Simulation summary

| Compound | Symmetry | System | Method | Remark | Result | measured |
|---|---|---|---|---|---|---|
| Sb2Te3 | R-3m | -0.75% uniaxial strain along [11-20] | PET-OMAD-S+D3(BJ) (machine-learned potential) | - | minimum optical phonon frequency ω_min at the Γ point (imaginary modes negative) 57.26 1/cm | - |
| ordered Sn0.5Ge0.25Si0.25 | Pmm2 | uniaxially strained by +1% along [001] | MACE-MPA-0 (machine-learned potential) | - | strain energy Es 0.319 meV/atom; uniaxial stress σ (positive in tension) 0.361 GPa | - |
| galena (PbS) | Fm-3m | uniaxially strained by +1.2% along [001] | revPBE | - | strain energy Es 1.417 meV/atom; uniaxial stress σ (positive in tension) 1.301 GPa | - |
| PtBi | P6_3/mmc | in the unit cell of PtSb | PBEsol | - | minimum optical phonon frequency ω_min at the Γ point (imaginary modes negative) 90.53 1/cm | - |
| 3R-MoSSe | R3m | +2% biaxial strain in the (0001) plane, other dimensions held | SevenNet-0+D3(BJ) (machine-learned potential) | - | strain energy Es 10.95 meV/atom; average in-plane stress (tensile positive) 4.566 GPa | - |
| tetragonal Bi2Pd | - | - | PBEsol | - | D(E) averaged from about 0.2 eV below to about 0.2 eV above EF 0.439 states/eV per atom | - |
| NiCoSi2 | P4/mmm | - | BLYP | - | D(E) averaged from about 0.2 eV below to about 0.2 eV above EF 0.523 states/eV per atom; average electron speed at the Fermi level 4.242 10⁵ m/s | - |
| CdSn3Zn2O6 | P4mm | - | PBE+D3(BJ) | doubtful: the gap is so narrow that the bands may be inverted | directional harmonic mean hole mass ⟨1/mh*⟩⁻¹ 0.826 mₑ | - |
| ordered In1.5Ga0.5S3 | R3 | (0001) in-plane biaxial strain of +1.5% | r²SCAN | - | electron effective mass m* 0.09 mₑ | - |
| ordered TiSi0.5Ge0.5 | Pmmm | - | PBE | - | formation energy from the elements -0.48 eV atom⁻¹ | - |
| MgTiGeO5 | Amm2 | (010) in-plane biaxial strain of +2.4% | PBEsol | - | strain energy Es 9.616 meV/atom; average in-plane stress (tensile positive) 5.563 GPa | - |
| LaMn3Si2 | P6/mmm | ferromagnetic order | r²SCAN | - | net spin moment 1.20 μB/atom | - |
| Mg3PSb | P3m1 | at p = 6 GPa | PBEsol | - | volume change -9.033 % | - |
| argutite (GeO2) | - | - | PBEsol | - | transverse elastic wave velocity in the polycrystal 4.681 km/s; Debye temperature from elastic wave velocities 732.3 K | transverse speed of sound 4.902 km/s (rutile, 293 K, Hill average of single-crystal elastic constants, ultrasonic pulse), Debye temperature 870 K (tetragonal) |
| Fe2RuNi | P2/m | - | SCAN | - | D(E) averaged from about 0.2 eV below to about 0.2 eV above EF 0.921 states/eV per atom; average electron speed at the Fermi level 2.961 10⁵ m/s; spin polarisation near the Fermi level -23.57 %; maximum local spin moment 2.925 Bohr magnetons | - |
| P2O5 | Fdd2 | - | PBEsol | - | electron effective mass m* 0.55 mₑ | - |
| AlNbO4 | Pnc2 | biaxially strained by -2.25% in the (100) plane, cell otherwise fixed | PBEsol | without LO-TO splitting | top zone-centre optical mode 914 1/cm | - |
| HfGeO4 | I-4m2 | - | GW (G₀W₀@PBE) | - | computed E_gap 4.97 eV | - |
| Ta2Nb2S5Te3 | Cm | - | r²SCAN+D3(BJ)-ATM | doubtful: it includes the strain energy of another functional's geometry | formation energy from the elements -0.93 eV atom⁻¹ | - |
| Sr3Ti2SnO9 | P4/mmm | uniaxially strained by -0.8% along [001] | PBEsol | - | lattice parameter a 3.966 Å; cell parameter along the c axis 11.74 Å; calculated density 5.584 g/cc; average nearest-neighbour interatomic distance 2.111 Å; shortest O–X distance (X in the first shell) 1.906 Å; maximum first-shell bond length around oxygen 2.048 Å | - |
| ordered Cd0.5Zn0.5O | P3m1 | at p = 20 GPa | AM05 | - | minimum optical phonon frequency ω_min at the Γ point (imaginary modes negative) -33.77 1/cm | - |
| rhombohedral Sb | R-3m | -0.5% biaxial strain in the (0001) plane | PET-OMAD-S (machine-learned potential) | without LO-TO splitting | top zone-centre optical mode 136 1/cm | unstrained Sb (A7 (Sb-I), R-3m): highest zone-centre phonon 149.8 cm⁻¹ (300 K, Raman spectroscopy) |
| Ag2In2Sb | Cm | - | PBEsol | - | average Sb-site bond length (11 nearest neighbors) 3.136 Å | - |
| ordered Cd0.2Zn0.8S | R3m | - | Stillinger-Weber (force field) | - | V/N 20.7 Å³ per atom | - |
| Sc2In2AlN5 | Cm | - | PBE | - | V/N 11.7 Å³ per atom | - |
| CsRbGa2BrCl5 | Imm2 | - | TPSS | - | computed E_gap 1.27 eV | - |
| MoSn3S8 | R-3m | (11-20) in-plane biaxial strain of -3.6% | PBE | - | net spin moment 0.16 μB/atom | - |
| NaAsSe2 | R-3m | - | r²SCAN+rVV10 | - | V/N 22.7 Å³ per atom | NaAsSe2 (Pc): volume 25.47 Å³/atom (100 K, diffraction) |
| BaTiO3 | C222_1 | biaxially strained by +2.4% in the (001) plane, cell otherwise fixed | rigid-ion Morse (force field) | doubtful | strain energy Es 15.55 meV/atom; average in-plane stress (tensile positive) 7.364 GPa | - |
| MgCd2HgSe4 | Pmm2 | - | MACE-MPA-0 (machine-learned potential) | - | modulus of rigidity (Hill average) 13.90 GPa; E_VRH 37.35 GPa; VRH Poisson's ratio 0.343; polycrystalline longitudinal sound velocity 3.297 km/s; transverse elastic wave velocity in the polycrystal 1.611 km/s; Debye temperature from elastic wave velocities 174.0 K | - |
| HfSSe | - | 2D sheet | PBE | - | computed E_gap 0.84 eV | - |
| MoWS4 | - | sheet | RPBE | - | electron affinity χ 4.08 eV | - |